## Th2SeS3 (space group P21/m)
HSE06 results
calculated VBM–CBM gap: 1.27 eV

## triclinic (P4S4)(NH3)2 (space group P1)
HSE06 results
calculated minimum direct band gap: 3.44 eV

## monoclinic lithium lutetium bromide LiLuBr4 (space group P2/c)
r2SCAN+rVV10 results
ΔHf: -1.93 eV atom⁻¹

## nitratine (NaNO3) (space group R-3c)
HSE06 results
K_HSE06: 28 GPa
elastic shear modulus μ at the HSE06 level: 14 GPa
modulus of elasticity (HSE06): 36 GPa
lab value: bulk modulus = 26.7 GPa, shear modulus = 12 GPa (nitratine, single crystal, 298 K, isotropic average)

## cubic thallium bismuth fluoride TlBiF6 (space group Fm-3m)
r²SCAN results
ρ_calc: 4.21 g cm⁻³
formation energy ΔEcp relative to the most competing phases: 254 meV per atom
cohesive energy: 3.27 eV atom⁻¹

## cubic Sc-Pd-Cd compound ScPd2Cd (space group Fm-3m)
r²SCAN results
compression modulus: 126 GPa

## perovskite HgMnO3
r²SCAN results
compression modulus: 205 GPa

## orthorhombic ordered Na0.25Li0.75N (space group Pmmm)
r²SCAN results
magnetic moment per atom: 0.00 μB per atom

## monoclinic Ti-Nb-Sn compound Ti5Nb7Sn4 (space group P2)
GGA-PBE results
compression modulus: 140 GPa

## CsVBr3 (space group P63/mmc)
r2SCAN+rVV10 results
ρ_calc: 4.59 g cm⁻³
cohesive energy: 3.70 eV atom⁻¹

## CsNaHgCl4 (space group I-4)
HSEsol results
mean atomic volume: 34.3 Å^3/atom

## Ca4LaO(BO3)3 (space group Cm)
GGA-PBE results
calculated minimum direct band gap: 4.32 eV

## hexagonal thallium lutetium magnesium oxide TlLuMg2O5 (space group P63/mmc)
HSE06 results
calculated minimum direct band gap: 2.25 eV

## KClO3 phase II (space group R3m)
the RPA on formation and cohesion (on PBEsol's orbitals) results
cohesive energy E_coh from ACFDT-RPA: 2.53 eV atom⁻¹
ACFDT-RPA formation energy: -0.71 eV atom⁻¹
lab value: KClO3 (P21/m): formation enthalpy = -397.7 kJ/mol, or -0.8244 eV/atom (298.15 K, National Bureau of Standards evaluation of thermochemical measurements)

## rhombohedral LaAcSe2I2 (space group R-3m)
HSEsol results
magnetic moment per atom: 0.00 μB per atom

## Lu2CuPS2 (space group R3m)
r²SCAN results
calculated VBM–CBM gap: 0.63 eV